Compound	Symmetry	expt.	Method	Remark	Calculated band gap [eV]
In2CrSnCl6	P-1	-	HSE06 hybrid DFT	-	2.5
LTT La2NiO4	-	La2NiO4 (Cmce): band gap 4.0 eV (charge-transfer gap from optical and X-ray absorption spectra)	HSE06 hybrid DFT	-	3.4
Li3MnV2Se6	C2/m	-	HSE06 hybrid DFT	-	0.0
Li2ScPaTe4	P2/m	-	r²SCAN+rVV10	-	0.0
BaMnCl4	I41/amd	-	HSE06 hybrid DFT	-	5.8
Eu2VO4(SO4)	I-4m2	-	r2SCAN meta-GGA	-	0.0
silver manganese phosphate	P-1	-	HSE06 hybrid DFT	-	3.3
La2ZnRuO6	R-3	-	HSE06 hybrid DFT	-	1.9
CoAu2F8	C2/m	-	HSE06 hybrid DFT	-	0.0
Na2CoSe2	Ibam	-	HSE06 hybrid DFT	-	3.0
SmMoO4	C2/c	-	HSE06 hybrid DFT	4f levels left out	1.4
Ba2MnSnSe5	Cmc21	-	HSE06 hybrid DFT	-	0.2
ScRuRhSi	F-43m	-	r2SCAN meta-GGA	-	0.0
Cs2Er2PuS6	C2/m	-	r²SCAN+rVV10	4f levels left out	0.9
LiPr2AgO2Se2	P-4m2	-	HSE06 hybrid DFT	4f levels left out	2.9
C16H22ORu	P-1	-	HSE06 hybrid DFT	-	4.5
C12H12O2	P21/c	-	HSE06 hybrid DFT	-	3.5
Pd3Pt3Ge2	Pmmm	-	r2SCAN meta-GGA	-	0.0
Mg14NiFeO16	P4/mmm	-	HSE06 hybrid DFT	-	3.6
TiRhAs	F-43m	-	HSE06 hybrid DFT	-	1.6
Co3Rh	Pmmn	-	HSE06 hybrid DFT	-	0.0
EuMnSbF	P4/nmm	-	HSE06 hybrid DFT	-	1.3
Li2MgUTe4	P2/m	-	HSE06 hybrid DFT	-	1.6
monticellite (calcium magnesium orthosilicate)	-	-	GW (G0W0@r²SCAN)	-	8.0